Calculated properties

Formula  Symmetry  System  Method  Result  lab value
Cu3Ge2  Pnma, no. 62  -  r2SCAN  heat of formation 0.10 eV atom⁻¹  -
GaCCl6F  P-1, no. 2  -  r2SCAN+rVV10  heat of formation -0.99 eV atom⁻¹  -
RbMoO3  Pm-3m  -  r2SCAN, for the best-conducting or the mean polarisation  lowest plasmon energy (best-conducting or mean polarization) 2.04 eV  -
Ba5Hg2C  I4/mmm  -  r2SCAN  cell volume per atom 39.1 Å3/atom  -
ordered Cd0.5Zn0.5Sb  Pca2_1, no. 29  temperature: 600, bands: hse06, carriers: electrons, doping: 19  strained cells' stresses (r2SCAN+rVV10)  P-wave modulus (AMSET input) 84 GPa  -
Zr10Ni10Cu3Sn4Bi9  R3, no. 146  -  r2SCAN  shear elastic modulus 58 GPa; tensile modulus 147 GPa  -
HgW2Te4  R-3m, no. 166  -  r2SCAN+rVV10  heat of formation -0.06 eV atom⁻¹  -
Sc2MgB6  R-3m, no. 166  -  r2SCAN  r2SCAN resistivity of a square wire of width 8 nm at room temperature, including any spin-orbit correction 26.7 μΩ·cm; electron Drude lifetime τD at room temperature from r2SCAN, with spin–orbit correction if any 16.6 fs; r2SCAN Ziman electron-phonon resistivity at 77 K, SOC-corrected where applicable 0.64 μΩ·cm; ωp (r2SCAN + SOC correction, if any) 3.78 eV; phonon-limited temperature coefficient of resistivity α (300 K) 0.547 % per K; ρ_max/ρ_min over directions (r2SCAN, SOC-corrected where applicable) 2.17  -
HfFeSb  F-43m, no. 216  -  r2SCAN  mass per unit volume 10.30 g/cm3; energy relative to competing phases 82 meV atom⁻¹; crystal binding energy relative to isolated atoms 4.86 eV atom⁻¹; DOS at the Fermi level 0.39 per eV per atom  -
KSn2Br5  I4/mcm  (001) surface  r2SCAN+rVV10  surface energy 0.23 J m⁻²  -
Mg2PtAg  Fm-3m, no. 225  compare: mixture  LDA  DFT-LDA atomic volume 15.79 Å3/atom; E_f (LDA) -0.585 eV atom⁻¹  -
Zn3CoS4  P-43m, no. 215  -  r2SCAN  mass per unit volume 4.11 g/cm3; energy relative to competing phases 15 meV atom⁻¹; crystal binding energy relative to isolated atoms 3.45 eV atom⁻¹  -
IrV7O16  Cmmm, no. 65  -  r2SCAN+U  compression modulus 262 GPa  -
Tc4C  R-3m  (10-11) surface  r2SCAN  surface energy 2.54 J m⁻²  -
BaPbSi2O6  Cmcm  -  r2SCAN  cell volume per atom 15.7 Å3/atom  volume 15.51 Å³/atom (296 K, diffraction)
Hf3TiNbN5  Cm, no. 8  -  PBEsol  compression modulus 287 GPa  -
Na4CaBi2  P2_1/m, no. 11  -  G0W0 with spin-orbit coupling  calculated E_gap 0.58 eV  -
α-BiB3O6  C2  -  HSE06  cell volume per atom 11.9 Å3/atom  volume 11.13 Å³/atom (diffraction)
ZnAl2ZrN4  Pc, no. 7  -  r2SCAN  cell volume per atom 11.9 Å3/atom  -
GeNb9O9Cl20F  Cm, no. 8  -  G0W0 with spin-orbit coupling  calculated E_gap 2.41 eV  -
Sc2Fe3Co  P4_332, no. 212  -  r2SCAN  compression modulus 127 GPa  -
WBO3  R-3c  -  r2SCAN  cell volume per atom 10.0 Å3/atom  -
RuSi  Pnma, no. 62  -  r2SCAN  cell volume per atom 13.4 Å3/atom  -
Si16C17  P31m  -  r2SCAN  cell volume per atom 10.2 Å3/atom  -